Calculated properties

## BaSrHf₂O₆ in Fm3̄m
DFT-r2SCAN results
calculated band-gap energy: 4.25 eV

## BiGaSe2Te, sheet, on the lattice of BiSbSe2Te
HSE06@PBE results
calculated band-gap energy: 0.78 eV

## RbLiSO in P3m1
GW (G0W0 from PBEsol) results
calculated band-gap energy: 2.76 eV

## SnGe₃SSe₃ in Pmm2
DFT-PBE results
calculated band-gap energy: 0.00 eV

## rhombohedral KNbO3 in R3m
GW (G0W0 from LDA) results
calculated band-gap energy: 3.59 eV

## hexagonal BN, under uniaxial strain of +2% in the [112̄0] direction
HSE06@PBE results
calculated band-gap energy: 4.74 eV
experiment: unstrained BN (hexagonal, P63/mmc): band gap 6.4 eV (approximate)

## Co₂Ni₂SiGe in Pm, uniaxially strained by +1.5% along [001], zero transverse strain
SCAN results
calculated band-gap energy: 0.00 eV

## 4H-SiC
WC results
calculated band-gap energy: 2.15 eV
experiment: band gap 3.27 eV (4-layer polytype, optical)